DFT results

Formula  Space group  System  Functional  Remark  Result  lab value
ZrTaW4N6  P3m1  +1.5% biaxial strain in the (0001) plane  PBEsol  -  mean atomic volume 10.5 Å³/atom  -
hafnium titanium nitride (Hf2Ti3N5)  R-3m  uniaxial strain ε = +1% along [11-20]  MACE-MPA-0 (machine-learned potential)  -  elastic strain energy 1.129 meV atom⁻¹; uniaxial stress (tension positive) 3.453 GPa  -
barium tin hafnium oxide (Ba3SnHf2O9)  P4/mmm  -  MACE-MPA-0 (machine-learned potential)  -  lowest Γ-point phonon frequency excluding acoustic modes (imaginary reported as negative) 66.72 cm⁻¹  -
Pb2CGe  P-4m2  -  LAK  -  theoretical VBM–CBM gap 0.00 eV  -
rutile-type SiO2  -  -  PBE+D3(BJ)  doubtful: it includes the strain energy of another functional's geometry  formation enthalpy -2.74 eV atom⁻¹  formation enthalpy -3.0207 eV/atom (stishovite, 298 K)
barium lead tin oxide (BaPbSn2O6)  P4/mmm  uniaxial strain ε = -1% along [110]  PBE  -  a-axis lattice constant 4.144 angstrom; c lattice constant 8.329 angstrom; crystallographic density Dx 7.872 g cm⁻³; mean NN distance 2.239 angstrom; shortest Sn–X distance (X in the first shell) 2.059 angstrom; maximum distance from Sn to its first-shell neighbors 2.106 angstrom  -
Li2HOI  Pnma  -  PBE  -  mean atomic volume 19.6 Å³/atom  volume 19.12 Å³/atom (diffraction)
Sn3GeS2Se6  P-3m1  -  PBE+D3(BJ)  -  a-axis lattice constant 3.742 angstrom; c lattice constant 23.69 angstrom; crystallographic density Dx 5.587 g cm⁻³; mean NN distance 2.657 angstrom; shortest Se–X distance (X in the first shell) 2.615 angstrom; maximum distance from Se to its first-shell neighbors 2.706 angstrom  -
3R-MoS2  R3m  +1% biaxial strain in the (0001) plane  PBE  doubtful  me* 0.67 mₑ  MoS2 (P63/mmc): electron mass 0.85 m_e (approximate, electron-doped surface layer, density of order 1e13 cm-2, ARPES)
lithium zirconium molybdenum oxide (Li2ZrMoO6)  R-3  -  PBE+U  -  theoretical VBM–CBM gap 2.06 eV  -
RbCdSb  P4/nmm  +1.2% biaxial strain in the (001) plane  PET-OMAD-S+D3(BJ) (machine-learned potential)  -  mean atomic volume 31.0 Å³/atom  -
scandium yttrium aluminum arsenide (Sc2YAlAs4)  Pmmm  5 GPa  PBEsol  -  a-axis lattice constant 3.786 angstrom; b-axis lattice constant 5.453 angstrom; c lattice constant 7.548 angstrom; crystallographic density Dx 5.386 g cm⁻³; mean NN distance 2.630 angstrom; ⟨dNN⟩ (As site, 6-fold coordination) 2.693 angstrom  -
BiScO3  P3m1  -  PBEsol  -  crystallographic density Dx 7.636 g cm⁻³; mean NN distance 2.212 angstrom; a-axis lattice constant 3.565 angstrom; ⟨dNN⟩ (Bi site, 6-fold coordination) 2.400 angstrom  -
cadmium zinc nitride (Cd2ZnN2)  I4/mmm  -  PBE  -  DOS near EF (about ±0.2 eV) 0.094 states/eV per atom  -
lithium iodide (Li2I3)  R-3c  -  WC  -  DOS near EF (about ±0.2 eV) 1.040 states/eV per atom  -
magnesium cadmium sulfide (MgCd4S5)  I-4m2  -  PBEsol  -  mean atomic volume 24.3 Å³/atom  -